Simulation summary

The (100) surface of CaPdBN (space group P4/nmm) (9.3 Å film) was studied in r2SCAN+SOC (remark: doubtful: it includes the strain energy of another functional's geometry), where its surface formation energy equals 1.34 J/m2.
The point defect Pd_Au (site 2 of 2) in Au2 Rh1 Sc1 (space group I-4m2) (1 out of 16) was studied in vdW-DF3-opt2, where its electronic density of states near the Fermi level (within about 0.4 eV) equals 0.523 states/eV per atom.
The (110) surface of Ta5Mo3 (space group P4/mmm) (11.4 Å film) was studied in r2SCAN meta-GGA, where its workfunction equals 4.70 eV.
Within DFT-LDA, the point defect Br_I in I6 V1 Zr1 (space group P-31m) (1 out of 18) (remark: not the ground state; doubtful: the moment doesn't fit the electron count, so bands are partly filled on this k-mesh) is found to have a calculated gap between the highest occupied and lowest unoccupied levels of 0.000 eV.
Within SOGGA, the (010) surface of Cd1 Cu2 Se3 Si1 Te1 (space group Cm) (thickness t = 8.2 Å) is found to have a surface formation energy of 0.48 J/m2.
Within SevenNet-l3i5 (machine-learned potential), the (11-20) surface of Ba1 I1 O6 Rh1 (space group P312) (thickness t = 5.2 Å) is found to have a surface formation energy of 0.45 J/m2.
Within r2SCAN meta-GGA, the point defect Sn_Ga (site 3 of 3) in Ca2 Cu3 Ga4 Zn1 (space group P-4m2) (1 out of 16) is found to have a change in average atomic volume of 1.291 %.
Within GGA-PBEsol, the point defect Hf_V in Co1 O4 V1 (space group C2/m) (1 out of 6) is found to have a net spin magnetic moment per cell of 0.989 μ_B and a highest spin magnetic moment among all atomic sites of 0.410 μ_B.
Al7 Nb6 (space group R-3m) was studied in GGA-PBEsol, where its formation energy from the elements equals -0.32 eV per atom.
Ga substituting for Al in a sheet of AlAsSiS (1 in 12) was studied in HSE12s (remark: doubtful), where its electron affinity χ equals 3.85 eV.
The neutral point defect V_O (site 1 of 8) in Nb1 O10 Sb1 Ta2 (space group Cm) (28-atom cell, chemical potentials of the pure elements) was studied in r2SCAN meta-GGA (remark: doubtful: it includes the strain energy of another functional's geometry), where its defect formation energy equals 2.37 eV.
The (100) surface of Ag3 Cu4 (space group I4/mmm) (thickness t = 5.7 Å) was studied in HSE06 hybrid DFT, where its electronic density of states near the Fermi level (within about 0.2 eV) equals 0.277 states/eV per atom.
The (11-20) surface of Ca1 F6 Ga1 Li1 (space group P312) (thickness t = 7.6 Å) was studied in PET-MAD-S 1.6+D3(BJ) (machine-learned potential), where its surface formation energy equals 0.89 J/m2.
Within r2SCAN+D3(BJ), a two-dimensional (2D) nanosheet of diindium pentatelluride(II) (1 monolayer) (remark: doubtful: the cells may differ in a second way, such as a distortion that only some of them made, so their differences needn't come from the stated change) is found to have a cleaving energy of 0.30 J/m2.
In the lab, Fe3 Sn1 (P63/mmc) shows an ordered moment of 2.27 μB (single crystal, for Fe, 2 K, SQUID saturation magnetisation per Fe). Within mBEEF, Fe3 Sn1 (space group P63/mmc) is found to have an electronic density of states near the Fermi level (within about 0.4 eV) of 0.550 states/eV per atom, a spin polarisation of the electronic states near the Fermi level of -23.67 % and a highest spin magnetic moment among all atomic sites of 2.540 μ_B.
Within r2SCAN-L, the point defect Ge_Si in alpha-iron disilicide (1 out of 16) is found to have an electronic density of states near the Fermi level (within about 0.4 eV) of 0.427 states/eV per atom.
Within HSE06 hybrid DFT, C4 Ge1 Pb1 Si14 (space group P1) (remark: doubtful) is found to have a calculated VBM–CBM gap of 0.34 eV.
Within DFT-LDA, Mg substituting for Cd (site 1 of 2) in CdHgSSe (space group Pm) (1 in 8) (remark: doubtful: it includes the strain energy of another functional's geometry) is found to have a ΔE_sub of -1.58 eV.
The point defect Pb_In (site 1 of 2) in Al1 As6 Ga1 In4 (space group C222) (1 out of 8) was studied in optB86b-vdW (remark: doubtful: it includes the strain energy of another functional's geometry), where its ΔE_sub equals 1.09 eV.
Within GGA-PBEsol, the neutral point defect V_In (site 4 of 5) in Ag1 In5 Ni2 Pd2 (space group P3m1) (30-atom cell, chemical potentials of the pure elements) is found to have a defect formation energy of 2.17 eV.
The (100) surface of Ba1 Ga3 Pt1 (space group I4mm) (thickness t = 6.7 Å) was studied in optB88-vdW (remark: doubtful: it includes the strain energy of another functional's geometry), where its surface formation energy equals 0.89 J/m2.
Within r2SCAN meta-GGA, the point defect Ca_Rb in F6 In1 Li1 Rb2 (space group Fm-3m) (1 out of 8) is found to have a ΔE_sub of 0.03 eV.
The point defect Cd_Ta (3-fold site) in Al1 C2 Ta3 (space group P63/mmc) (1 out of 24) was studied in GGA-PBEsol, where its ΔE_sub equals 3.72 eV.
Cu1 O7 P2 Pd1 (space group C2) was studied in r2SCAN meta-GGA (remark: not the ground state), where its electronic density of states near the Fermi level (within about 0.4 eV) equals 0.109 states/eV per atom, its spin polarisation of the electronic states near the Fermi level equals -11.74 % and its highest spin magnetic moment among all atomic sites equals 0.730 μ_B.